Task: estimate the r²SCAN+D3(BJ) result for monoclinic ordered W0.75Mo0.25S1.5Te0.5 (#6) (biaxial ε∥ = -0.75%, (001) plane).
Answer: calculated band gap 0.8 eV

Q: What does DFT-HSE06 give for wurtzite GaP (P63mc)?
A: The calculated smallest direct gap is 1.988 eV.
Experimentally, GaP (wurtzite, P63mc) has a band gap of 2.13 eV (nanostructure, 4 K).

Q: What does SCAN give for bcc Fe (Im-3m) (+2.25% uniaxial strain along [110], other dimensions held)?
A: The density of states at the Fermi level is 0.879 states/eV per atom, the mean Fermi velocity is 4.122 10⁵ m/s, the spin polarisation near the Fermi level is -63.26 % and the largest spin moment on one atom is 2.570 μB.
In experiments on unstrained Fe (Im-3m), the ordered moment is 2.2 μB (for Fe, by neutron scattering).

Q: What does DFT-PBE give for antiperovskite Sc3BPb?
A: The volume is 21 Å³/atom.
In the lab, Sc3BPb (Pm-3m) shows a volume of 19.75 Å³/atom (diffraction).

Task: estimate the DFT-PBE result for Sn2CdIn (Fm-3m).
Answer: density of states within about 0.2 eV of the Fermi level 0.554 states/eV per atom

Task: estimate the DFT-PBEsol result for monoclinic EuScMn4P4 (#10) (uniaxially strained by +2.4% along [010]).
Answer: lattice constant a 6.360 Å, lattice constant b 3.826 Å, lattice constant c 6.369 Å, density 5.793 g/cm³, mean distance to the nearest neighbour 2.333 Å and shortest distance from P to its first shell of neighbours 2.217 Å

Task: estimate the DFT-PBE result for LiAgTa2O6 (R3).
Answer: energy of formation -2.3 eV/atom

Task: estimate the WC result for TiSiO4 (P-3m1).
Answer: calculated smallest direct gap 3.282 eV

Task: estimate the DFT-PBEsol result for orthorhombic ordered Sc0.5In0.25Ga0.25N (#25).
Answer: lattice constant a 3.174 Å, lattice constant b 4.504 Å, lattice constant c 6.246 Å, density 6.147 g/cm³ and mean distance to the nearest neighbour 2.192 Å

Task: estimate the DFT-PBEsol result for tetragonal Ba2Zn3As2O2 (#139).
Answer: calculated band gap 0.2 eV

Q: What does DFT-PBE give for orthorhombic Sr2PtO2S2 (#44)?
A: The longest distance from O to its first shell of neighbours is 2.104 Å.

Task: estimate the DFT-PBE result for Pb2Sn2S2TeSe (Pmm2).
Answer: longest distance from Se to its first shell of neighbours 3.097 Å